DFT results

- InGaSe₂ [R3̄m]: PBEsol volume 22.3 Å³ per atom
- CoPd₄Zn [P4/mmm]: PET-OMat-S (machine-learned potential) volume 14.4 Å³ per atom
- C₂H₂N₄O₁₂ [P2₁/c], (010) in-plane biaxial strain of +2.4%: PET-OMat-S+D3(BJ) (machine-learned potential) volume 12.4 Å³ per atom; vs observed: unstrained C2H2N4O12 (P21/c): volume = 11.43 Å³/atom (173 K, diffraction)
- WAlO₄ [Cm]: PBEsol volume 10.2 Å³ per atom; vs observed: WAlO4 (C2/m): volume = 9.78 Å³/atom (diffraction)
- LiF₂H [R3̄m]: rSCAN volume 8.1 Å³ per atom
- Mg2ZrPbO6 [R3]: PBEsol volume 11.8 Å³ per atom
- TaW4 [I4/m]: EAM (force field) volume 16.2 Å³ per atom
- Ta₄Pd₃Pt [Fmm2]: PBEsol volume 15.8 Å³ per atom
- LaVSe4 [I41/a]: AM05 volume 26.6 Å³ per atom
- In₄P₂BiSb [Pm], Pm configuration, 83% heteroatomic pairs: r2SCAN volume 31.0 Å³ per atom
- Gd2S3-type Sc₂O₃ [Pnma]: r2SCAN volume 10.4 Å³ per atom; vs observed: Sc2O3 (Ia-3): volume = 11.92 Å³/atom (diffraction)
- Ga₃Al₂N₄Sb [Cm]: PET-OMat-S (machine-learned potential) volume 13.7 Å³ per atom
- Rb2K2Zn2SiGe [Cm], Cm order with 67% unlike pairs: PET-MAD-S 1.6 (machine-learned potential) volume 32.7 Å³ per atom
- In5Sn2 [C2/m]: PET-OMAD-S (machine-learned potential) volume 25.9 Å³ per atom
- FeIn₂S₄ [I4̄]: HSE06 volume 24.9 Å³ per atom
- YRh₂B₂C [I4/mmm], at 20 gigapascals: HSE06 volume 11.2 Å³ per atom
- Ca₄Zr₃O₁₀ [I4/mmm], at 2 gigapascals: HSE06 volume 13.9 Å³ per atom
- Pb₂NiO₃F [P4/nmm]: HSE06 volume 14.0 Å³ per atom
- In₄SiC₄ [P6₃mc]: SevenNet-l3i5 (machine-learned potential) volume 15.6 Å³ per atom
- MgZn₂O₃ [I4̄m2]: r2SCAN volume 11.8 Å³ per atom
- Nb₃B₂ [P4/mbm], +3% strain applied along the [110] axis: PBEsol volume 12.6 Å³ per atom
- Pb₅STe₄ [R3̄m], (112̄0) in-plane biaxial strain of +2.25%: PET-OMat-S (machine-learned potential) volume 34.5 Å³ per atom
- MnFe₂PdNi₂ [Pmmm], at 1.5 gigapascals: PET-OMat-S (machine-learned potential) volume 11.5 Å³ per atom
- C₅H₅Br₂N [Pca2₁], at 4.5 gigapascals: rVV10 volume 10.9 Å³ per atom; vs observed: C5H5Br2N (Pca21) at ambient pressure: volume = 13.58 Å³/atom (297 K, diffraction)